BaLa2WO7 (P21/c) was studied in r²SCAN+rVV10, where its calculated bandgap equals 3.37 eV.

WMgNa4O6 (C2) (temperature: 300) was studied in Boltzmann equation in r²SCAN, where its mean phonon thermal conductivity at 300 K calculated with the r2SCAN functional equals 4.03 W/(m·K), its 300 K lattice thermal conductivity (LTC) in the lowest-κ direction from r2SCAN Boltzmann transport calculations equals 3.44 W/(m·K), its max/min LTC anisotropy at 300 K (DFT-r2SCAN + BTE) equals 1.39, its mean relative phonon linewidth at 300 K (r2SCAN) equals 3.0 % and its proportion of κ_L due to wave-like phonon tunnelling at 300 K (Boltzmann equation, r2SCAN) equals 8.39 %.

MgPaCSb (P4/nmm) (temperature: 300) was studied in DFT (r2SCAN), where its κ_L along c at 300 K (r2SCAN-BTE) equals 2.23 W/(m·K).

Within hybrid DFT (HSE06), ZnAs (Pbca) is found to have a volume of 19.7 Å³/atom. When it is measured, the volume is 19.46 Å³/atom (100 K, diffraction).

AlInO2 (Fd-3m) was studied in HSE06 with spin-orbit coupling where it matters, at 300 K, where its hole density-of-states effective mass (HSE06) equals 0.25 m₀.

Within hybrid DFT (HSE06), CaPbSnTe3 (Imm2) is found to have a calculated bandgap of 1.26 eV.

Within phonons alone in r²SCAN, at 300 K, AlBe7Cu (I41md) (spin-orbit: if heavy) is found to have a ρ_ph(300 K) of 10.82 μΩ cm and an electron mean free path λ at 300 K (r2SCAN, with any SOC correction) of 20.3 nm.

Ni2SnAs (P-6m2) was studied in DFT (r2SCAN), where its E_f equals -0.24 eV per atom.

Within DFT (r2SCAN), Zn3Y4Ca2 (I4/mmm) is found to have a ρ of 4.17 g/cc, a formation energy with respect to competing phases of 32 meV/atom, an atomization energy per atom of 3.01 eV per atom and a DOS at the Fermi level of 0.62 per eV per atom.

Within DFT (r2SCAN), SnBiTe (P-3m1) is found to have an E_f of -0.10 eV per atom.

Within DFT (r2SCAN), the (111) surface plane of BeMgSiO4 (Pnma) is found to have a surface energy of 1.56 J/m^2.

W2TiScC4 (P-3m1) was studied in DFT (r2SCAN), where its volume equals 10.6 Å³/atom.

A15 Mo3Ge was studied in DFT (r2SCAN), where its volume equals 15.0 Å³/atom.

Within hybrid DFT (HSE06), KCsI2 (Fd-3m) is found to have a calculated direct gap E_g^dir of 4.94 eV.

Within r²SCAN+U, delafossite AlCuO2 (R-3m) (temperature: 300, grain: 20) is found to have a r2SCAN+U Boltzmann-transport lattice thermal conductivity κ_l along the highest-κ direction at 300 K of 72.97 W/(m·K), an average lattice thermal conductivity of the isotopically pure crystal at 300 K (BTE, r2SCAN+U) of 62.55 W/(m·K), a four-phonon scattering fraction for heat-carrying modes at 300 K from the Boltzmann transport equation with r2SCAN+U of 8.7 %, a r2SCAN+U BTE phonon MFP at 50% thermal conductivity accumulation at 300 K of 81.7 nm, an a-axis lattice thermal conductivity κ_lat at 300 K (r2SCAN+U, phonon BTE) of 55.95 W/(m·K) and a lattice thermal conductivity along the b axis at 300 K (BTE, r2SCAN+U) of 55.95 W/(m·K). Measurements on it find a thermal conductivity of 3.5 W/(m K) (delafossite, 298 K, bulk material).

Within DFT (r2SCAN), ScCdCuTl2Te4 (Cm) is found to have a maximum directional lattice thermal conductivity at 300 K from the Boltzmann transport equation with r2SCAN of 0.52 W/(m·K), a lattice contribution to the thermal conductivity at 300 K (directional average, single isotope per element, r2SCAN + BTE) of 0.33 W/(m·K), a r2SCAN BTE 4ph share of heat-carrying phonon scattering at T = 300 K of 23.4 %, a thermal-conductivity-weighted median phonon mean free path at 300 K from r2SCAN BTE calculations of 6.4 nm, a lattice thermal conductivity along the a axis at 300 K from the Boltzmann transport equation with r2SCAN of 0.27 W/(m·K) and a κ_L along b at 300 K (r2SCAN, phonon BTE) of 0.52 W/(m·K).

Sn3Co4LaSb9 (R3) (temperature: 600, bands: hse06, carriers: electrons, doping: 19) was studied in strained cells' levels (r²SCAN, without spin-orbit coupling), where its deformation potential constant E_1 for electrons equals 1.6 eV.

Within hybrid DFT (HSE06), ZnGeAs2 (P-42c) is found to have a total magnetic moment per atom of 0.00 μB per atom.

ZnCdSe2 (P3m1) was studied in DFT (r2SCAN), where its volume equals 25.7 Å³/atom.

CuNi4Hf2 (C2/m) was studied in DFT (r2SCAN), where its modulus of rigidity (G) equals 57 GPa and its elastic modulus equals 155 GPa.

Within DFT (r2SCAN), Th5Sb3 (P4/mmm) is found to have a ρ of 10.09 g/cc, a formation energy with respect to competing phases of 46 meV/atom, an atomization energy per atom of 5.45 eV per atom and a DOS at the Fermi level of 0.80 per eV per atom.

Within DFT (r2SCAN), Pb3GeS4 (Pm) is found to have an E_f of -0.54 eV per atom.

Be3ZnSe4 (I-42m) (carriers: holes) was studied in PBEsol, with HSE06's band energies, where its acoustic-phonon share of the inverse hole mobility 1/μ_h (nearest 5%) equals 5 % and its valence-band DOS mass m*_DOS based on HSE06 band energies equals 0.57 m₀.

Within r²SCAN+U, FeZn3B6O13 (Cm) (remark: the magnetic order is undecided) is found to have a total magnetic moment per atom of 0.17 μB per atom.